DFT results

formula, symmetry, functional, calculated smallest direct gap [eV], expt.
Cd2HgCl6, #166, HSE06, 3.83, -
NaB2O2N, #42, HSE06, 3.34, -
La2PbS3F2, #129, HSE06, 1.86, -
V2Ca2O7, #12, HSE06, 4.94, "V2Ca2O7 (P-1): band gap = 2.67 eV (powder, UV-visible absorption edge)"